- Sc3SbSe2 (#15): DFT-r2SCAN imaginary dielectric function ε2 (interband only) at 3 eV 8.2, imaginary dielectric function ε2 (interband only) at 5 eV 7.6
- K3Sr2PuO6 (#12): r2SCAN+U ΔHf -2.63 eV/atom
- C10H11BrClNO3 (#4): r2SCAN+rVV10 single-crystal elastic constant C11 15.7 GPa, single-crystal elastic constant C12 10.7 GPa, single-crystal elastic constant C13 12.7 GPa, single-crystal elastic constant C22 39.1 GPa, single-crystal elastic constant C23 9.8 GPa, single-crystal elastic constant C33 31.1 GPa
- Te (#58): DFT-HSE06 calculated band gap with SOC 0.00 eV [observed: Te (P3121): band gap 0.33 eV]
- TiNb2Si2 (#127): DFT-r2SCAN electric field gradient Vzz at Ti -0.86 ×10²¹ V/m², EFG asymmetry parameter η at the Ti site 0.00, Ti quadrupolar coupling constant CQ (absolute value) 5.13 MHz, frequency of the uppermost Ti NQR line 1.10 MHz, electric field gradient Vzz at Nb -1.58 ×10²¹ V/m², EFG asymmetry parameter η at the Nb site 0.42
- Zr2MoCu (#225): DFT-r2SCAN reflectance dip wavelength 450 nm, reflectance at the dip minimum 47 %
- TlCr2OsO8 (Cmmm): r2SCAN+U calculated band gap with SOC 0.00 eV
- Sn3Te2S (#71): r2SCAN+rVV10 mean Bader atomic volume of tin 24.6 Å^3, mean Bader atomic volume of tellurium 36.5 Å^3, mean Bader atomic volume of sulfur 28.0 Å^3